Simulation summary

rock-salt MgSe; B3LYP; calculated E_gap: 3.0 eV; vs experimental value: MgSe (zincblende, F-43m): band gap = 4.0 eV
ZnAs in Pbca, +2.4% uniaxial strain along [010], other dimensions held; r2SCAN (remark: doubtful: the k-points may have missed a band edge, or a crossing of bands); calculated E_gap: 0.6 eV; vs experimental value: unstrained ZnAs (Pbca): band gap = 0.9 eV (diffuse reflectance)
Al2GaScN4 in P-42m; PBE; calculated E_gap: 2.8 eV
wurtzite AlN in P63mc; GW (G₀W₀@PBE); calculated E_gap: 5.8 eV; vs experimental value: band gap = 6.2 eV (adamantine, 300 K)
Al2Ge4O11 in P-1, under uniaxial strain of -1% in the [010] direction; HSE06@PBE; calculated E_gap: 4.2 eV
CuAu-ordered GaInP2 in P-4m2, under uniaxial strain of -0.75% in the [110] direction; PBEsol; calculated E_gap: 0.9 eV; vs experimental value: unstrained Ga0.5In0.5P (alloy, F-43m): band gap = 1.85 eV (direct)
ZrAl2O5 in Cmcm; r2SCAN; calculated E_gap: 5.3 eV
SnGeSi6O16 in C2, under biaxial strain of -1% in the (010) plane; PBEsol; calculated E_gap: 3.9 eV
SnS, 2D slab; LDA; calculated E_gap: 1.2 eV
Ta2O5 in I4/mmm; WC; calculated E_gap: 1.7 eV; vs experimental value: Ta2O5 (phase not stated): band gap = 4.0 eV
In4PAs2Sb in R3m, under biaxial strain of -1.5% in the (0001) plane; TPSS; calculated E_gap: 0.0 eV
Fe2BiLaO6 in R3, under biaxial strain of -0.8% in the (0001) plane; HSE06; calculated E_gap: 2.4 eV; vs experimental value: unstrained Fe2BiLaO6 (orthorhombic perovskite, Pnma): band gap = 2.17 eV (ceramic, UV-Vis-NIR diffuse reflectance)
Sr2BaO3 in P-3m1, under uniaxial strain of -3% in the [0001] direction; GW (G₀W₀@PBE); calculated E_gap: 4.2 eV
Ga2O3 in Pna21, on the lattice of Al2O3; HSE06; calculated E_gap: 5.5 eV; vs experimental value: unstrained Ga2O3 (κ, Pna21): band gap = 4.9 eV
SiGe3O8 in C2, under uniaxial strain of +2% in the [010] direction; HSE06; calculated E_gap: 5.8 eV
Ta5NbHf4Si6 in P3; PBEsol; calculated E_gap: 0.0 eV